First-principles data

Calculations on cubic intermetallic AgCu2Sn (No. 216) with GGA-PBEsol yield a unit-cell parameter a of 6.284 Å, a calculated density of 9.465 g/cm³ and a ⟨dNN⟩ of 2.721 Å.

With PBE+D3(BJ), we obtain for trigonal HfS2Se6Sn3 (No. 156) a unit-cell parameter a of 3.768 Å, a lattice constant c of 23.98 Å, a calculated density of 6.039 g/cm³ and a ⟨dNN⟩ of 2.668 Å.

With GGA-PBE, we obtain for trigonal Sc2AlN3 (scandium aluminum nitride) (No. 164) (external pressure of 3 GPa) a unit-cell parameter a of 3.091 Å, a lattice constant c of 7.519 Å, a calculated density of 4.242 g/cm³ and a ⟨dNN⟩ of 2.164 Å.

When unstrained Fe2O12S3 (rhombohedral, R-3) is measured, the density is 3.1 g/cm³ (298 K). When unstrained Fe2O12S3 (R-3) is measured, a = 8.229, c = 22.177 Å (diffraction). With GGA-PBEsol, we obtain for rhombohedral Fe2O12S3 (No. 148) (-1% (0001) biaxial strain) a unit-cell parameter a of 8.198 Å, a lattice constant c of 22.58 Å, a calculated density of 3.031 g/cm³, a ⟨dNN⟩ of 1.537 Å, a shortest O nearest-neighbour distance of 1.475 Å and a first-shell O bond distance (max.) of 1.482 Å.

Calculations on orthorhombic ScPb2TaO6 (scandium lead tantalum oxide) (No. 38) (+1% (001) biaxial strain) with GGA-PBE yield a unit-cell parameter a of 8.252 Å, a unit-cell edge length b of 5.906 Å, a lattice constant c of 5.908 Å, a calculated density of 8.493 g/cm³, a ⟨dNN⟩ of 2.055 Å and a shortest Pb nearest-neighbour distance of 2.407 Å.

With GGA-PBEsol, we obtain for tetragonal AgAu2N (silver gold nitride) (No. 123) a unit-cell parameter a of 4.186 Å, a lattice constant c of 4.331 Å, a calculated density of 11.29 g/cm³ and a ⟨dNN⟩ of 2.111 Å.

With GGA-PBE, we obtain for monoclinic NbCr2As12 (niobium chromium arsenide) (No. 15) a unit-cell parameter a of 17.51 Å, a unit-cell edge length b of 6.289 Å, a lattice constant c of 11.51 Å and a β (conventional cell) of 115.3 deg.

With GGA-PBEsol, we obtain for hexagonal NSc3Te3 (No. 189) a unit-cell parameter a of 7.080 Å, a lattice constant c of 3.808 Å, a calculated density of 5.341 g/cm³ and a ⟨dNN⟩ of 2.418 Å.

With GGA-PBEsol, we obtain for SrCdF4 (R-3m) (at 12 GPa) a unit-cell parameter a of 3.817 Å, a lattice constant c of 18.64 Å, a calculated density of 5.849 g/cm³, a ⟨dNN⟩ of 2.287 Å, a shortest Sr nearest-neighbour distance of 2.365 Å and a first-shell Sr bond distance (max.) of 2.413 Å.

With PBE+U, we obtain for VSeNbO6 (Ima2) a unit-cell parameter a of 6.200 Å, a unit-cell edge length b of 11.05 Å and a lattice constant c of 7.594 Å.

With GGA-PBEsol, we obtain for orthorhombic HfTi2VO8 (hafnium titanium vanadium oxide) (No. 47) (-3% [001] uniaxial strain) a unit-cell parameter a of 3.049 Å, a unit-cell edge length b of 6.506 Å, a lattice constant c of 6.348 Å, a calculated density of 5.977 g/cm³, a ⟨dNN⟩ of 1.935 Å and a shortest O nearest-neighbour distance of 1.912 Å.

Calculations on ScCu2InO4 (P2/m) (-1% biaxial strain in the (001) plane) with GGA-PBE yield a unit-cell parameter a of 5.689 Å, a unit-cell edge length b of 3.270 Å, a lattice constant c of 6.112 Å, a calculated density of 5.378 g/cm³, a ⟨dNN⟩ of 1.928 Å and a shortest In nearest-neighbour distance of 2.189 Å.

Calculations on trigonal ordered Ga0.5Al0.5N (No. 156) (-0.75% (0001) biaxial strain) with GGA-PBE yield a unit-cell parameter a of 3.149 Å, a lattice constant c of 5.165 Å, a calculated density of 4.669 g/cm³, a ⟨dNN⟩ of 1.917 Å, a shortest Al nearest-neighbour distance of 1.907 Å and a first-shell Al bond distance (max.) of 1.911 Å.

With LDA, we obtain for a two-dimensional structure of ordered MoSe0.5S1.5 a unit-cell parameter a of 3.149 Å, a unit-cell edge length b of 5.449 Å, a ⟨dNN⟩ of 2.396 Å and a z_max − z_min of the atomic positions of 3.258 Å.

Calculations on tetragonal ordered GaP0.75As0.25 (No. 115) with LDA yield a unit-cell parameter a of 3.855 Å, a lattice constant c of 10.88 Å, a calculated density of 4.587 g/cm³, a ⟨dNN⟩ of 2.352 Å, a shortest Ga nearest-neighbour distance of 2.344 Å and a first-shell Ga bond distance (max.) of 2.403 Å.

With GGA-PBE, we obtain for monoclinic Ti2TaNbN4 (titanium tantalum niobium nitride) (No. 10) (external pressure of 8 GPa) a unit-cell parameter a of 5.248 Å, a unit-cell edge length b of 3.034 Å, a lattice constant c of 5.291 Å, a calculated density of 8.890 g/cm³ and a ⟨dNN⟩ of 2.128 Å.